In experiments on ZnO (P63mc), the volume is 11.90 Å³/atom (293 K, diffraction). We ran PBE+D3(BJ) on wurtzite ZnO (P63mc) and found that its volume is 12.1 Å³ per atom.
We ran rVV10 on SnSeTe (P3̄m1, #164) and found that its theoretical band gap is 0.00 eV.
When ordered Mg₀.₂Zn₀.₈Se₀.₂Te₀.₈ (Imm2, #44) (+1.2% uniaxial deformation along [001]) is calculated with PBE, the volume is 29.3 Å³ per atom.
We ran PBEsol on RuPdNi₂Si₂Ge₂ (Pm, #6) and found that its formation energy is -0.48 eV per atom.
When InSbSe₃ (R3m, #160) is calculated with LDA (remark: doubtful), the mean electron effective mass is 0.24 electron masses.
We ran PET-OMat-S+D3(BJ) (machine-learned potential) on InGa₃Al₂N₆ (Cm, #8) ((001)-plane biaxial strain: -2%) and found that its energy relative to the unstrained cell is 9.703 meV/atom and its mean in-plane stress, positive in tension is -6.782 GPa.
We ran PBEsol on GaAlN2 (P3m1) (+1% uniaxial strain along [11-20]) and found that its volume is 11.0 Å³ per atom.
We ran PBEsol on CsLaAsCl (R3m) (remark: doubtful) and found that its hole mass (harmonic mean over directions) is 1.985 m_e.